## TaSnSSe3 (Pm)
optPBE-vdW results
atomic volume: 26.0 A^3/atom

## Mn5Si (P-62m)
r2SCAN meta-GGA results
atomic volume: 10.6 A^3/atom

## V4Cr3 (Cm)
SevenNet-l3i5 (machine-learned potential) results
atomic volume: 12.5 A^3/atom

## ordered Sn0.5Ge0.5Te (Cm)
DFT (PBEsol) results
atomic volume: 28.6 A^3/atom

## Zn2BeSSe2 (Imm2)
DFT (PBEsol) results
atomic volume: 19.4 A^3/atom

## Pt3Hf2CdMg (Pm)
DFT (PBEsol) results
remark: doubtful: it relaxed to a cell whose proportions differ from the given one's by over 8%
atomic volume: 18.5 A^3/atom

## rock-salt AlAs (Fm-3m)
SevenNet-0 (machine-learned potential) results
atomic volume: 18.6 A^3/atom
experimental value: AlAs (F-43m): volume 22.67 Å³/atom (diffraction)

## CuPd4 (Fmmm)
r2SCAN meta-GGA results
atomic volume: 14.3 A^3/atom

## LuCuO2 (R-3m)
r2SCAN meta-GGA results
atomic volume: 14.5 A^3/atom

## Cd3ZnMg4S8 (P1)
PET-OMat-S (machine-learned potential) results
atomic volume: 23.8 A^3/atom

## Al3Ga5As7Sb (Pm)
MACE-MPA-0+D3(BJ) (machine-learned potential) results
atomic volume: 23.5 A^3/atom

## TiHfU2Cs2Te10 (P2/m)
r2SCAN meta-GGA results
atomic volume: 35.7 A^3/atom

## Mg2Ag3In (P-3m1)
DFT (PBEsol) results
atomic volume: 18.1 A^3/atom

## zinc aluminate (Cmcm)
SevenNet-0+D3(BJ) (machine-learned potential) results
atomic volume: 8.8 A^3/atom
experimental value: ZnAl2O4 (Fd-3m): volume 9.44 Å³/atom (diffraction)

## Co8Au (I4/mmm)
MACE-MPA-0 (machine-learned potential) results
atomic volume: 11.8 A^3/atom

## CuPd2 (I4/mmm)
DFT (PBEsol) results
atomic volume: 13.5 A^3/atom

## Sn6Ir2CuRh3Ba3 (F222)
PET-MAD-S 1.6 (machine-learned potential) results
atomic volume: 24.2 A^3/atom

## Ag2Si4BiAs5 (P1)
PET-OMAD-S (machine-learned potential) results
atomic volume: 23.3 A^3/atom

## RuCo2Nb3Si3 (Amm2)
DFT (PBEsol) results
atomic volume: 13.6 A^3/atom

## ZnCs2F5 (P4/mmm)
r2SCAN meta-GGA results
atomic volume: 21.3 A^3/atom

## ordered CoSi1.5Ge0.5 (Pn-3m)
SOGGA11 results
atomic volume: 13.7 A^3/atom

## Ru3FeCa2Si2P2 (C2)
DFT (PBEsol) results
atomic volume: 15.6 A^3/atom

## TaP2 (P-1)
r2SCAN meta-GGA results
atomic volume: 15.9 A^3/atom

## Pb3Sc2Ge (Pm)
r2SCAN meta-GGA results
atomic volume: 24.1 A^3/atom